Simulation summary

ordered Ti2Sn0.5Si0.5C [P-6m2], +0.5% uniaxial strain along [11-20]
functional: r2SCAN+D3(BJ)-ATM
volume: 13.8 Å³/atom

SnGeSb [P-3m1]
functional: vdW-DF2
volume: 39.0 Å³/atom

K2CdGe [Cmcm], at 3 GPa
functional: SCAN+rVV10
volume: 28.8 Å³/atom

Mn3Pt4Ni [Cmmm], +2.4% uniaxial strain along [100]
functional: GGA-PBEsol
volume: 13.7 Å³/atom

Lu5IrIn4 [P4/mmm]
functional: GGA-PBEsol
volume: 22.9 Å³/atom

ordered Sn0.5Ge0.5Si2N4 [Pm], -1% uniaxial strain along [100]
functional: GFN1-xTB (tight binding)
volume: 11.7 Å³/atom

BeHgGe2As4 [I-42m]
functional: WC
volume: 22.3 Å³/atom

BiNbO4 [Cmc2_1], +2% uniaxial strain along [010]
functional: GGA-PBEsol
volume: 13.9 Å³/atom
experimental value: unstrained BiNbO4 (P-1): volume 13.55 Å³/atom (diffraction)

Hf2Zr2RuRh3 [Pm], Amm2 order with 40% unlike pairs
functional: r²SCAN
volume: 17.7 Å³/atom

ordered HfCuGe0.5Si0.5Sb [P-4m2]
functional: r2SCAN-L
volume: 18.5 Å³/atom

Au2Pb5 [R-3m]
functional: HSE
volume: 29.2 Å³/atom

C16H6N4O4 [P2_1], at 3 GPa
functional: HSE06+D3(BJ)
remark: doubtful: the cell isn't fully relaxed
volume: 9.4 Å³/atom
experimental value: C16H6N4O4 (P21) at ambient pressure: volume 10.83 Å³/atom (100 K, diffraction)

In5Al3N4Sb4 [R3m]
functional: HSE
volume: 20.8 Å³/atom

rock salt ZnTe
functional: SCAN
volume: 22.9 Å³/atom
experimental value: ZnTe (F-43m): volume 28.08 Å³/atom (diffraction)

La4CoBiSb [Amm2], +1.5% uniaxial strain along [100]
functional: r²SCAN
volume: 30.6 Å³/atom

OsTlBr6 [R-3m], -1.5% uniaxial strain along [11-20]
functional: r²SCAN
volume: 32.1 Å³/atom

ordered ZnS0.6Se0.4 [R3m]
functional: r²SCAN
volume: 20.8 Å³/atom

Ca8CoNi3 [Pm]
functional: GGA-PBEsol
volume: 27.8 Å³/atom

CSe2 [R-3c]
functional: rev-vdW-DF2
volume: 28.9 Å³/atom

Li2PbSi [F-43m]
functional: WC
volume: 20.2 Å³/atom

C8H10O4 [P2_1]
functional: r2SCAN+D3(BJ)
volume: 8.3 Å³/atom
experimental value: volume 8.64 Å³/atom (291 K, diffraction)

Co4CuAl5 [R-3m], +3% biaxial strain in the (0001) plane
functional: EAM (force field)
volume: 13.8 Å³/atom

ordered Mg0.375Hg0.125Zn0.5Se [P3m1], -2% biaxial strain in the (0001) plane
functional: PET-MAD-S 1.6 (machine-learned potential)
volume: 24.3 Å³/atom

KNaCdSnS4 [I-4]
functional: HSE
volume: 27.4 Å³/atom

RbK4CuAs2 [R-3m]
functional: HSE
volume: 31.9 Å³/atom

Co6PdNi [Pmm2]
functional: GGA-PBEsol
volume: 11.0 Å³/atom

PbSiAs2 [I-42d]
functional: LDA
volume: 24.1 Å³/atom

Lu2W2C3 [C2/m]
functional: GGA-PBEsol
volume: 13.7 Å³/atom

MgAg2SnTe4 [Aem2]
functional: GGA-PBEsol
volume: 32.7 Å³/atom

Y4AsSb2Se [P2/m]
functional: MS-PBEl
volume: 27.1 Å³/atom

MgMnSe2 [P-4m2], at 1.5 GPa
functional: GGA-PBEsol
volume: 24.6 Å³/atom

Al5NPAs3 [R3m]
functional: r²SCAN
volume: 19.7 Å³/atom